DFT results

Pa3Ge7Si2 [P4/mmm] by r²SCAN -> E_form -0.39 eV atom⁻¹
tetragonal KLi2BN2 [I4/mmm, #139] by r2SCAN+rVV10 -> E_form -0.89 eV atom⁻¹
hexagonal TaBe4C3 [P63/mmc, #194] by r²SCAN -> E_form -0.34 eV atom⁻¹
GdCr3(BO3)4 [R32] by r2SCAN+U -> E_form -2.75 eV atom⁻¹
hexagonal Y3Sc2Ga3 [P63/mcm, #193] by GGA-PBE -> E_form -0.53 eV atom⁻¹
tetragonal BaO [I41md, #109] by r2SCANh -> E_form -2.61 eV atom⁻¹; vs observed: BaO (Fm-3m): formation enthalpy = -548 kJ/mol (quoted experimental value)
Zr2BAs [R-3m] by r²SCAN -> E_form -1.01 eV atom⁻¹
trigonal Tl2HfI6 [P-3, #147] by r2SCAN+rVV10 -> E_form -0.90 eV atom⁻¹
tetragonal Li4I3Br [I-42m, #121] by GGA-PBE -> E_form -1.32 eV atom⁻¹
PdCr2O4 [P-1] by r²SCAN -> E_form -1.81 eV atom⁻¹
hexagonal La3NbSb5 [P63/mcm, #193] by r2SCAN+rVV10 -> E_form -1.08 eV atom⁻¹
tetragonal La3Au4Si4 [P-4m2, #115] by r²SCAN -> E_form -0.84 eV atom⁻¹
orthorhombic W3MnB4 [Imm2, #44] by GGA-PBEsol -> E_form -0.45 eV atom⁻¹
orthorhombic ZnGeN2 [Pmn21, #31] by GGA-PBE -> E_form -0.02 eV atom⁻¹
SrI2 [Pnma] by r2SCAN+rVV10 -> E_form -1.92 eV atom⁻¹; vs observed: SrI2 (Pbca): formation enthalpy = -136.1 kcal/mol (298 K)
orthorhombic Li2BeCo2F8 [I212121, #24] by r2SCAN+U -> E_form -2.83 eV atom⁻¹